DFT results

Formula & Space group & System & Theory & Result & measured \\
\hline
germanium disulfide & P4$_{2}$/nmc, no. 137 & - & HSE06 & theoretical band-gap energy 2.27 eV & GeS2 (phase not stated): band gap = 3.4 eV \\
CsAu(IO$_{3}$)$_{4}$ & P1, no. 1 & - & HSE06 with spin-orbit coupling & HSE06+SOC band gap 3.56 eV; HSE06 spin splitting at the valence band maximum 28 meV; conduction-band-edge spin splitting calculated with HSE06 33 meV; HSE06 conduction-band-edge Rashba constant 0.13 eV Å; HSE06 single-axis weight of the spin polarisation at the bottom of the conduction band 68 %; overall single-axis fraction of the CBM spin texture (HSE06) 68 % & CsAu(IO3)4 (C2): band gap = 2.6 eV \\
Si2P4O3F2 & C2 & - & HSE06 & theoretical smallest direct gap 1.67 eV & - \\
Zr5Si3S & P63/mcm & - & r2SCAN & mean atomic volume 18.3 Å³/atom & - \\
Ba$_{2}$PbHfO$_{6}$ & R-3, no. 148 & start: r²SCAN & G₀W₀@r²SCAN & minimum direct G0W0 band gap (r2SCAN starting point) 4.21 eV; energy of the minimum direct gap above E$_{g}$ in r²SCAN-based G₀W₀ 0.01 eV & - \\
LuHgSI & Pmmn, no. 59 & - & r²SCAN+D4 & ρ 6.56 g cm⁻³; E$_{hull}$ (compound itself excluded from the hull) 50 meV atom⁻¹ & - \\
SrAuSn$_{3}$ & P4/nmm, no. 129 & - & r2SCAN & ρ 7.56 g cm⁻³; E$_{hull}$ (compound itself excluded from the hull) 81 meV atom⁻¹; crystal binding energy relative to isolated atoms 3.41 eV atom⁻¹; electronic density of states at the Fermi level N(E$_{F}$) 0.30 per eV per atom & - \\
TeO2 & P41212 & - & r²SCAN+rVV10 & E$_{f}$ -1.10 eV atom⁻¹ & formation enthalpy = -77.69 kcal/mol (298 K) \\
mercury(II) metavanadate & C2/m, no. 12 & - & r²SCAN+rVV10 & pressure dependence of the mean index of refraction d⟨n⟩/dP 26.98 10⁻³ per GPa; maximum stress-optic constant C 30.37 per TPa; max. AOFM for longitudinal acoustic waves 118.21 10⁻¹⁵ s³/kg; maximum Brillouin figure of merit n⁷p²/(ρv) 2210 10⁻⁹ m² s/kg & - \\
CaB$_{2}$C$_{4}$ & Amm2, no. 38 & - & HSE06 & theoretical band-gap energy 0.33 eV & - \\
CsInSiS$_{4}$ & C2, no. 5 & - & HSE06 & theoretical smallest direct gap 4.24 eV & - \\
NaAgCo$_{2}$O$_{4}$ & P-6m2, no. 187 & - & r²SCAN+U & net spin moment 0.00 Bohr magnetons per atom & - \\
Nb$_{4}$C$_{2}$PCl$_{2}$ & R3m, no. 160 & - & r²SCAN+rVV10 & largest principal value of the plasma frequency tensor 4.90 eV; plasma frequency anisotropy (ω$_{p}$,max − ω$_{p}$,min) 4.18 eV & - \\
SrIn6 & Cmmm & element: Sr & PET-MAD, harmonic (on a structure that the potential relaxed and DFT didn't) & frequency of the softest zone-centre optic mode with a machine-learning interatomic potential (negative when imaginary) -4 cm⁻¹; highest Γ-point phonon frequency without LO-TO splitting (machine-learning potential) 164 cm⁻¹; phonon ω$_{min}$ over cell-doubling q (ML potential, < 0 if imaginary) -8 cm⁻¹; most negative phonon frequency (MLIP, 0 if no imaginary modes) -8 cm⁻¹; highest phonon frequency from a machine-learned interatomic potential 171 cm⁻¹ & - \\
Hg$_{2}$NI & Fd-3m, no. 227 & - & HSE06 & theoretical band-gap energy 1.46 eV & - \\
KAcSnS$_{4}$ & P2$_{1}$, no. 4 & - & r2SCAN & net spin moment 0.00 Bohr magnetons per atom & - \\
AcInN$_{2}$ & P6$_{3}$/mmc, no. 194 & - & r2SCAN & E$_{f}$ -0.56 eV atom⁻¹ & - \\
CsTaB2O6 & Cm & - & PBE0 & theoretical band-gap energy 5.79 eV & - \\
double perovskite Ba$_{2}$YSbO$_{6}$ & Fm-3m, no. 225 & - & a calculation of effective masses (r²SCAN on HSE06's structure, without spin-orbit coupling) & magnitude of the exchange splitting of the valence band edge 0.00 eV & - \\
B1 barium selenide & - & - & r²SCAN+rVV10 & average electron effective mass 0.42 m0 & - \\
AgGe$_{2}$SbTe$_{4}$ & P4/mmm, no. 123 & - & r²SCAN+rVV10 & net spin moment 0.00 Bohr magnetons per atom & - \\
Y$_{3}$RuI$_{3}$ & P2$_{1}$/m, no. 11 & - & r²SCAN+rVV10 & theoretical band-gap energy 0.00 eV & - \\
strontium zinc oxysulfide & P6$_{3}$mc, no. 186 & - & DD-r²SCANH with spin-orbit coupling & theoretical band-gap energy 4.68 eV & - \\
calcium magnesium tungstate & R3, no. 146 & - & PBEsol & theoretical smallest direct gap 3.45 eV & - \\
thallium(I) iodate & R3m, no. 160 & - & r2SCAN & ε$_{∞}$ 4.53 & - \\
Li$_{3}$Ge & R3m, no. 160 & - & r2SCAN & spectral bandwidth of optical hyperbolicity 0.28 eV; C* (CIE L*C*h) 18; L* 68; a* 12; yellowness (b*) 14; minimum plasma frequency over polarization directions 1.45 eV & - \\
NaTh$_{3}$Bi$_{2}$Sb$_{2}$ & R-3m, no. 166 & - & r²SCAN+rVV10 & E$_{f}$ -0.79 eV atom⁻¹ & - \\
NaZr2CO2 & P-3m1 & - & PBEsol & minimum eigenvalue of the electron-phonon resistivity tensor ρ$_{e}$-ph at room temperature 17.66 micro-ohm cm; resistivity anisotropy ρ$_{max}$/ρ$_{min}$ 64.45; phonon contribution to the electrical resistivity at 77 K (Ziman formula) 1.83 micro-ohm cm; phonon-limited TCR at room temperature 0.45 % per K; Drude relaxation time at room temperature 10.1 fs; plasma frequency (PBEsol) 4.30 eV & - \\
CaTh$_{2}$Co$_{2}$ & R-3m, no. 166 & - & r2SCAN & net spin moment 0.00 Bohr magnetons per atom & - \\
Nb2BAs & R3m & - & r2SCAN & E$_{f}$ -0.76 eV atom⁻¹ & - \\
WMnP$_{2}$ & P-3m1, no. 164 & - & r2SCAN & square root of the Fermi-surface average of v_F² 4.32 10⁵ m/s & - \\
LiCa$_{2}$ScO$_{4}$ & C2, no. 5 & - & r2SCAN & mean atomic volume 12.0 Å³/atom & - \\